Computed values

We ran PBEsol on BaMg2Au2 [I4/mmm, no. 139] (+1.5% uniaxial strain along [001]) and found that its volume per atom is 24.5 Å3/atom.
We ran PBEsol on Cs2VI5Br [I4mm] (remark: doubtful: it relaxed to a cell whose proportions differ from the given one's by over 8%) and found that its volume per atom is 38.4 Å3/atom.
We ran HSE06 on Sn3Mg2Se2Te3 [Immm] (+1.5% biaxial strain in the (001) plane) and found that its volume per atom is 28.5 Å3/atom.
When skutterudite LaOs4As12 (at 3 GPa) is calculated with r2SCAN, the volume per atom is 18.2 Å3/atom.
We ran MACE-MPA-0 (machine-learned potential) on HfZr4C4P [I4/mmm] and found that its volume per atom is 14.1 Å3/atom.
When Li2CdSiSe3Te [Cm, no. 8] is calculated with r2SCAN, the volume per atom is 25.4 Å3/atom.
We ran optB88-vdW on cubic PbTiO3 [Pm-3m, no. 221] and found that its volume per atom is 12.3 Å3/atom. Experiment gives PbTiO3 (P4mm) a volume of 12.67 Å³/atom (158 K, diffraction).
When InAl5As5Sb [Cm, no. 8] (+0.8% uniaxial strain along [010]) is calculated with PBEsol, the volume per atom is 24.8 Å3/atom.